DFT results

At the LDA level, monoclinic Hf$_3$CN$_2$ [P2$_1$/m] (remark: doubtful: it includes the strain energy of another functional's geometry) shows an E$_{form}$ of -1.84 eV/atom. According to vdW-DF-cx, LaY7O8H8 [P4mm] (remark: doubtful: it includes the strain energy of another functional's geometry) has an E$_{form}$ of -2.47 eV/atom. According to r2SCAN, C14 ZrMn$_2$ [P6$_3$/mmc] (remark: doubtful: it includes the strain energy of another functional's geometry) has an E$_{form}$ of 0.04 eV/atom. When ZrMn2 (P63/mmc) is measured, the formation enthalpy is -66.6 kJ/mol (high-temperature drop calorimetry). According to r2SCAN, tetragonal LuNi$_2$B$_2$C [I4/mmm] has an E$_{form}$ of -0.57 eV/atom. According to PBEsol, monoclinic CsSrCl$_3$ [Cm] has an E$_{form}$ of -2.35 eV/atom. According to LDA, monoclinic TaAsP [Cm] (remark: doubtful: it includes the strain energy of another functional's geometry) has an E$_{form}$ of -0.64 eV/atom. According to SevenNet-0 (machine-learned potential), tetragonal Fe$_3$CoPdNi [P4mm] has an E$_{form}$ of -0.03 eV/atom. At the r2SCAN+D3(BJ) level, monoclinic ordered In$_{0.75}$Ga$_{0.25}$S [Pm] shows an E$_{form}$ of -0.76 eV/atom. According to PBE+D3(BJ), calcite-type CdCO$_3$ (remark: doubtful: it includes the strain energy of another functional's geometry) has an E$_{form}$ of -1.37 eV/atom. Experiment gives it a formation enthalpy of -750.6 kJ/mol (otavite, 298 K). According to PBE, Al2Ga2SbAs3 [Cmm2] has an E$_{form}$ of -0.33 eV/atom. At the SevenNet-l3i5+D3(BJ) (machine-learned potential) level, tetragonal CaTiO3 [I4/mcm] shows an E$_{form}$ of -3.22 eV/atom. As measured, CaTiO3 (Pnma) has a formation enthalpy of -1660.6 kJ/mol (298 K). According to PBE, trigonal ordered Sn$_{0.25}$Si$_{0.75}$ [P3m1] has an E$_{form}$ of 0.15 eV/atom. At the PBE level, rhombohedral ordered Si$_{0.5}$Ge$_{0.3}$Sn$_{0.2}$ [R3m] shows an E$_{form}$ of 0.11 eV/atom. At the PBE+D3(BJ) level, Re2Mo2S3Se2Te3 [Cm] shows an E$_{form}$ of -0.39 eV/atom. At the PBE level, hexagonal HfTaN$_2$ [P$\bar{6}$m2] shows an E$_{form}$ of -1.38 eV/atom. According to PBE+D4, B3 ZnO (remark: doubtful: it includes the strain energy of another functional's geometry) has an E$_{form}$ of -1.47 eV/atom. In the lab, ZnO (zincite, P63mc) shows a formation enthalpy of -348.28 kJ/mol (298 K). According to PET-OMat-S (machine-learned potential), LiBC5 [Amm2] has an E$_{form}$ of -0.21 eV/atom. According to r2SCAN, cubic ordered InAs$_{0.25}$Sb$_{0.75}$ [P$\bar{4}$3m] has an E$_{form}$ of -0.26 eV/atom. At the PBEsol level, a nanosheet of rhombohedral NiSnBr$_6$ [R3] (number of layers: 1) (remark: doubtful: it includes the strain energy of another functional's geometry) shows an E$_{form}$ of -0.73 eV/atom. According to r2SCAN, monoclinic ScTaO$_4$ [Pc] (remark: doubtful: it includes the strain energy of another functional's geometry) has an E$_{form}$ of -3.48 eV/atom. According to MACE-MPA-0+D3(BJ) (machine-learned potential), monoclinic NbOBrI [C2] has an E$_{form}$ of -1.65 eV/atom. At the PET-MAD-S 1.6+D3(BJ) (machine-learned potential) level, monoclinic PtPdTe$_4$ [P2$_1$/c] shows an E$_{form}$ of -0.28 eV/atom. At the PBEsol level, Zr2AlN [P63/mmc] (remark: doubtful: it includes the strain energy of another functional's geometry) shows an E$_{form}$ of -1.32 eV/atom. At the SevenNet-0+D3(BJ) (machine-learned potential) level, Pb2HfTiO6 [P4/mmm] shows an E$_{form}$ of -2.51 eV/atom. At the PBE+D3(BJ) level, monoclinic BiSb$_3$Te$_6$ [Pm] shows an E$_{form}$ of -0.15 eV/atom. At the LDA level, orthorhombic ordered Cd$_{0.5}$Zn$_{0.5}$Se$_{0.25}$Te$_{0.75}$ [Pmm2] (remark: doubtful: it includes the strain energy of another functional's geometry) shows an E$_{form}$ of -0.37 eV/atom. At the LDA level, orthorhombic Ir$_2$PdNi$_3$Si$_3$ [Amm2] (remark: doubtful: it includes the strain energy of another functional's geometry) shows an E$_{form}$ of -0.59 eV/atom. According to r2SCAN, hexagonal ScAuSi [P$\bar{6}$2m] (remark: doubtful: it includes the strain energy of another functional's geometry) has an E$_{form}$ of -0.80 eV/atom. At the PET-MAD-S 1.6+D3(BJ) (machine-learned potential) level, monoclinic ordered WSe$_{1.5}$S$_{0.5}$ [Cm] shows an E$_{form}$ of -0.73 eV/atom. According to PBEsol, monoclinic ordered GeS$_{0.2}$Se$_{0.4}$Te$_{0.4}$ [Cm] has an E$_{form}$ of -0.19 eV/atom. At the PET-OMAD-S+D3(BJ) (machine-learned potential) level, HfZrBr7Cl [P1] shows an E$_{form}$ of -1.68 eV/atom. At the PBEsol+D3(BJ) level, monoclinic ordered Na$_2$Si$_{0.5}$Ge$_{0.5}$O$_3$ [Cm] (remark: doubtful: it includes the strain energy of another functional's geometry) shows an E$_{form}$ of -2.16 eV/atom.